{"compound": "NiCo4Si10", "space_group": "#166", "system": "+0.8% equibiaxial strain in (10-10)", "method": "GFN1-xTB (tight binding)", "cell volume per atom [Å³ per atom]": 14}
{"compound": "Sn2PbAu2In", "space_group": "#160", "method": "DFT (PBEsol)", "calculated band gap [eV]": 0.0}
{"compound": "Ni5CoPdMn", "space_group": "#25", "method": "DFT (PBE)", "calculated band gap [eV]": 0.0}
{"compound": "LaYF6", "space_group": "P2/m", "method": "PW91", "ΔE_f [eV atom⁻¹]": -4.1}
{"compound": "GaSb", "space_group": "#119", "system": "-2.25% strain applied along the [110] axis", "method": "LAK", "remark": "doubtful", "ΔE vs. the undeformed cell [meV/atom]": 2.930}
{"compound": "TiO2", "space_group": "#180", "system": "-1% equibiaxial strain in (10-10)", "expt.": "unstrained TiO2 (anatase, I41/amd): hole mass = 0.8 m_e (298 K)", "method": "DFT (PBE)", "remark": "doubtful", "hole effective mass (harmonic mean over directions) [m_e]": 1.732}
{"compound": "AlFeBi2O6", "space_group": "#146", "method": "PET-OMat-S (machine-learned potential)", "remark": "not the ground state", "lowest zone-centre optic mode frequency (negative when imaginary) [cm⁻¹]": 82.84}
{"compound": "open-framework Si (Si24)", "space_group": "Cmcm", "system": "-2.4% uniaxial strain along [010]", "expt.": "unstrained Si (Fd-3m): volume = 20.02 Å³/atom (298 K, diffraction)", "method": "MACE-MPA-0 (machine-learned potential)", "cell volume per atom [Å³ per atom]": 21}
{"compound": "Bi5SbSeTe8", "system": "two-dimensional (2D) nanosheet, uniaxial strain of +1.5% parallel to the shortest primitive vector", "method": "DFT-LDA", "electron affinity (EA) [eV]": 4.8}
{"compound": "Mg4TiN4", "space_group": "P-43m", "method": "PET-OMAD-S (machine-learned potential)", "lowest zone-centre optic mode frequency (negative when imaginary) [cm⁻¹]": 196.8}
{"compound": "BiK2CPO7", "space_group": "#11", "method": "DFT (PBEsol)", "cell length a [Å]": 5.855, "b [Å]": 7.112, "c-axis lattice parameter [Å]": 9.803, "volumetric mass density [g/cm^3]": 3.598, "mean NN distance [Å]": 1.700, "lattice angle β of the conventional cell [degrees]": 91.12}
{"compound": "InN", "expt.": "band gap = 0.7 eV (photoluminescence)", "method": "WC", "calculated band gap [eV]": 0.0}
{"compound": "ZnMgTl2H6", "space_group": "#225", "system": "+2.4% equibiaxial strain in (110)", "method": "HSEsol", "remark": "doubtful: the step to a band edge, which was taken from another method's bands, may not hold here", "calculated minimum direct band gap [eV]": 1.488}
{"compound": "willemite-II Si3N4", "space_group": "#220", "expt.": "Si3N4 (β, P63): formation enthalpy = -827.8 kJ/mol", "method": "PBE+D4", "remark": "doubtful: it includes the strain energy of another functional's geometry", "ΔE_f [eV atom⁻¹]": -1.2}
{"compound": "Hf3SnO8", "space_group": "#71", "method": "DFT (PBEsol)", "hole effective mass (harmonic mean over directions) [m_e]": 1.812}
{"compound": "Sb", "space_group": "#225", "expt.": "volume = 24.49 Å³/atom (diffraction)", "method": "r2SCAN+D4", "cell volume per atom [Å³ per atom]": 27}
{"compound": "ordered In2S1.5Se1.5", "space_group": "#10", "method": "HSE06+D3(BJ)-ATM", "calculated minimum direct band gap [eV]": 1.147}
{"compound": "Au4LaRbO8", "space_group": "#82", "system": "ε_biax = -3.6% in the (001) plane, all other strains zero", "method": "DFT (PBEsol)", "remark": "doubtful", "hole effective mass (harmonic mean over directions) [m_e]": 3.067}
{"compound": "SnGe2SiO8", "space_group": "#71", "method": "r2SCAN meta-GGA", "electron effective mass m* [m_e]": 0.29}
{"compound": "TiTaW2N4", "space_group": "P3m1", "method": "RPBE", "remark": "doubtful: it includes the strain energy of another functional's geometry", "ΔE_f [eV atom⁻¹]": -0.4}
{"compound": "LaAs3O8", "space_group": "#8", "method": "MACE-MPA-0 (machine-learned potential)", "ΔE_f [eV atom⁻¹]": -1.7}
{"compound": "Ga2In4P3Sb3", "space_group": "#156", "method": "DFT (PBE)", "ΔE_f [eV atom⁻¹]": -0.2}
{"compound": "ordered SnS1.25Se0.75", "space_group": "#8", "method": "MACE-MPA-0 (machine-learned potential)", "cell volume per atom [Å³ per atom]": 25}
{"compound": "WZrO5", "space_group": "#6", "system": "ε_biax = +2% in the (001) plane, all other strains zero", "method": "r2SCAN meta-GGA", "remark": "doubtful", "electron effective mass m* [m_e]": 0.77}